| Formula | Space group | System | Method | V/N [A^3/atom] | lab value |
|---|---|---|---|---|---|
| Ba-Ir-Ni-Zn compound Ba2IrNiZn6 | R-3m, #166 | uniaxially strained by +2% along [1-100] | GGA-PBEsol | 21.0 | - |
| calcium lanthanum palladium arsenide (CaLaPd2As2) | P-3m1, #164 | (0001)-plane biaxial strain: -0.75% | GGA-PBEsol | 21.1 | - |
| palladium indium bismuth antimonide (Pd6In2BiSb) | P-6m2, #187 | - | GGA-PBEsol | 18.9 | - |
| strontium tin oxide (Sr4Sn3O10) | I4/mmm, #139 | - | r²SCAN | 14.0 | - |
| P2OS2 | C2/m, #12 | - | HSE06+D3 | 17.3 | - |
| ruthenium cobalt silicide (RuCoSi) | P4/nmm, #129 | (001)-plane biaxial strain: -1.5% | GGA-PBEsol | 11.7 | - |
| zirconium vanadium nitride (ZrV2N) | Cmmm, #65 | external pressure of 15 GPa | SevenNet-l3i5 (machine-learned potential) | 12.7 | - |
| silver copper germanide (AgCu6Ge) | P-6m2, #187 | - | SevenNet-l3i5 (machine-learned potential) | 13.1 | - |
| Ta-W-Cr compound TaW4Cr4 | I4/mmm, #139 | - | MACE-MPA-0 (machine-learned potential) | 14.4 | - |
| C6H12N2S4Sn | C2/c | - | r2SCAN+rVV10 | 11.9 | - |
| rubidium iron hydride (Rb3FeH6) | Fm-3m, #225 | - | MACE-MPA-0 (machine-learned potential) | 15.4 | - |
| lead sulfide (PbS) | Amm2, #38 | (001)-plane biaxial strain: +0.5% | GGA-PBEsol | 28.9 | unstrained PbS (Fm-3m): volume = 25.91 Å³/atom (150 K, diffraction) |
| Zn3STe2 | I2_12_12_1, #24 | - | HSE | 23.3 | - |
| CuK2Rb3AsP | R-3m, #166 | ordered R-3m structure with 0% unlike-atom pairs | HSE | 32.4 | - |
| SnZrTi2O8 | P422 | - | r²SCAN | 10.5 | - |
| Ga6AsP5 | C222, #21 | uniaxially strained by -1.6% along [010] | GFN1-xTB (tight binding) | 22.6 | - |
| Hf3Ti3CoSb2 | P-62m | - | HSE | 18.8 | - |
| Co2ZrSi2 | I4/mmm | - | mBEEF | 13.0 | - |
| C6H10Cl4N4Sn | P-1 | at 2 GPa | HSE06+D3 | 12.2 | - |
| Au4BSi | C2/m, #12 | - | HSE | 17.0 | - |
| indium gallium aluminum phosphide (InGa4AlP6) | Pmm2, #25 | uniaxially strained by +2% along [001] | HSE | 21.4 | - |
| C4Cl2F6Te | C2/c, #15 | - | rVV10 | 16.9 | - |
| SrCu2O2 | I41/amd | - | HSE | 14.9 | - |
| Ta-Pd compound Ta3Pd | Cmmm, #65 | external pressure of 4 GPa | HSE | 16.8 | - |
| Ag-Cu-Au-Sn compound AgCuAu2Sn2 | Immm, #71 | - | PET-OMat-S (machine-learned potential) | 19.8 | - |
| Ba-Co-Ni compound BaCo3Ni2 | P6/mmm, #191 | - | GGA-PBEsol | 14.5 | - |
| V-Rh-Ga-Al compound V2Rh2GaAl | P-6m2, #187 | - | MACE-MPA-0 (machine-learned potential) | 14.1 | - |
| niobium aluminum nitride (Nb3AlN2) | P6_3/mmc, #194 | (0001)-plane biaxial strain: -3% | GGA-PBEsol | 12.7 | - |
| InCdPS | R3m, #160 | - | HSE | 25.6 | - |
| Mn-Fe-Zn compound MnFeZn4 | Immm, #71 | - | GGA-PBEsol | 12.9 | - |
| PtHf2S2Se4 | Cm, #8 | uniaxially strained by +2% along [001] | r2SCAN+D3(BJ) | 23.4 | - |
| Mo2WSe2Te4 | P-6m2, #187 | - | r2SCAN+rVV10 | 24.8 | - |